spinel Cr₂O₄Zn by revPBE+D3 -> spin contribution to the Cr magnetic moment 2.34 Bohr magnetons
skutterudite IrSb₃ by vdW-DF2 -> a-axis length 9.717 Å; vs experimental value: a = 9.253 Å (diffraction)
monoclinic WO3 [P21/c], on the r2SCAN structure by G0W0 from HSE06 -> calculated Eg 3.42 eV; vs experimental value: band gap 2.7 eV (n-type)
AlNi₂Ti [Fm-3m] by DFT-r2SCAN -> spin contribution to the Ni magnetic moment 0.00 Bohr magnetons
Co₃Nb [P6₃mc] by PBE0 -> E_f 0.00 eV/atom; vs experimental value: Co3Nb (phase not stated): formation enthalpy -14.1 kcal/mol (298 K)
YAlO3 [Pnma] by revPBE+D3 -> elastic stiffness constant C33 361 GPa, elastic stiffness constant C44 137 GPa, elastic stiffness constant C66 160 GPa
Ru2VSi [Fm-3m] by r2SCAN+D4 -> E_f -0.66 eV/atom
Mn₁₅Si₂₆ [I-42d] by HSE06+D3 -> total magnetic moment per atom 0.02 Bohr magnetons per atom
B1 PbS by DFT-HSE06 (remark: without LO-TO splitting) -> top zone-centre optical mode 38 cm^-1; vs experimental value: highest zone-centre phonon 65.04 cm⁻¹ (300 K, zone-centre TO phonon)
Sr2PbO4-type Cd₂O₄Sn by r2SCAN+D4 -> average volume per atom 12.6 Å3/atom; vs experimental value: volume 12.51 Å³/atom (diffraction)
PdCrO2 [R-3m] by PBE0 -> a-axis length 2.937 Å, lattice constant c 17.961 Å; vs experimental value: a = 2.923, c = 18.093 Å (delafossite, 300 K, hexagonal setting, synchrotron X-ray powder diffraction)
Na₃Si₁₇ [Fd-3m] by AM05 -> a-axis length 14.692 Å; vs experimental value: a = 14.712 Å (clathrate-II, 300 K, synchrotron powder XRD)
chalcopyrite CuGaS2 [I-42d] by HSEsol -> E_f -0.76 eV/atom
BaFeSi4O10 [P4/ncc] by vdW-DF3-opt2 -> elastic stiffness constant C33 92.4 GPa, elastic stiffness constant C44 19.7 GPa, elastic stiffness constant C66 41.3 GPa
BaNd₂O₅Zn [I4/mcm] by r2SCAN+rVV10 -> static dielectric constant 22.5; vs experimental value: static permittivity 22.6 (ceramic, microwave frequency)
half-Heusler TiNiSn [F-43m] by DFT-r2SCAN -> E_coh 4.78 eV/atom
L12 Mn3Ir [Pm-3m] by rVV10 -> total magnetic moment per atom 0.33 Bohr magnetons per atom
perovskite CMgNi₃ by optB86b-vdW -> spin contribution to the Ni magnetic moment 0.00 Bohr magnetons
phenacite-type GeO₄Zn₂ by revPBE -> a-axis length 14.573 Å, lattice constant c 9.729 Å; vs experimental value: a = 14.22, c = 9.48 Å
B2 CuSc [Pm-3m] by RPBE -> E_f -0.28 eV/atom
olivine LiMgO₄P by DFT-HSE06 -> E_f -2.66 eV/atom
Si₂Th [P6/mmm] by r2SCAN+D4 -> average volume per atom 20.2 Å3/atom; vs experimental value: volume 19.35 Å³/atom (diffraction)
AgBr₆Cs₂Tl [Fm-3m] by DFT-r2SCAN -> a-axis length 11.158 Å; vs experimental value: a = 11.08 Å
TmFeO3 [Pnma], on the r2SCAN+U structure by DFT-HSE06 (remark: on the structure from r²SCAN+U) -> high-frequency dielectric constant 4.93